Calculated properties

- ZrCu₂Al₄ [#11]: r²SCAN volume 15.3 Å³ per atom
- MgHf₃Zn₄ [#47]: r²SCAN volume 17.5 Å³ per atom
- Rb₃CuO₃ [#2]: r²SCAN volume 19.3 Å³ per atom
- Ti₂FeGe₂ [#127]: r²SCAN volume 15.0 Å³ per atom
- TlPbMnCl₆ [#1]: r2SCAN+U+rVV10 volume 25.4 Å³ per atom
- La6CoBi2 [Amm2]: r2SCAN+rVV10 volume 31.9 Å³ per atom
- MgAu₄Zn₃ [#123]: r²SCAN volume 16.0 Å³ per atom
- FeCu8 [I4/mmm]: r²SCAN volume 11.6 Å³ per atom
- Ba₅Bi₂O₂ [#123]: r2SCAN+rVV10 volume 33.9 Å³ per atom
- AlCr₂Se₄ [#227]: r²SCAN volume 21.4 Å³ per atom
- NbZn₁₅ [#187]: r²SCAN volume 14.5 Å³ per atom
- Ag₂NiCl₆ [#58]: r2SCAN+U volume 22.6 Å³ per atom
- CaPb₂Sn₃Te₆ [#12]: r2SCAN+rVV10 volume 32.8 Å³ per atom
- LaNiCu₂ [#160]: r²SCAN volume 17.9 Å³ per atom
- K₇TaAs₄ [#31]: r2SCAN+rVV10 volume 31.6 Å³ per atom; vs measured: volume 32.23 Å³/atom (diffraction)
- C₅H₁₂AlN [#14]: r2SCAN+rVV10 volume 8.6 Å³ per atom
- LiTlCa₂Cl₆ [#146]: r2SCAN+rVV10 volume 26.6 Å³ per atom
- Ho₃Pt₂Ga₉ [#71]: r²SCAN volume 18.0 Å³ per atom
- Ta₈Nb₃ [#12]: r²SCAN volume 18.0 Å³ per atom
- Fe₆Pd₁₂Au [#148]: r²SCAN volume 14.4 Å³ per atom
- Mg₂ZrNbN₄ [#10]: r²SCAN volume 10.9 Å³ per atom
- La₂MgSn₂ [#127]: r²SCAN volume 30.4 Å³ per atom
- Zr₃SiSe₃ [#214]: r²SCAN volume 22.4 Å³ per atom
- Li₆OF₄ [#63]: r²SCAN volume 8.2 Å³ per atom